crystal; space group; system; expt.; method; theoretical smallest valence-to-conduction band gap at the same k-point [eV]
SnS₂; Fd-3m, #227; -; SnS2 (CdI2 type, P-3m1): smallest direct gap 2.88 eV (single crystal, forbidden direct transitions, optical absorption); DFT (PBEsol); 1.166
SnMg₄SiO₈; F-43m, #216; under biaxial strain of -1.6% in the (001) plane; -; DFT (PBEsol); 3.217
SnZnO₃; R32, #155; R3 starting geometry; SnZnO3 (R-3): optical gap 3.7 eV (at an unstated temperature, by optical absorption); HSE06@PBE; 3.066
Zn₂SSe; P3m1, #156; -; -; B3LYP; 3.046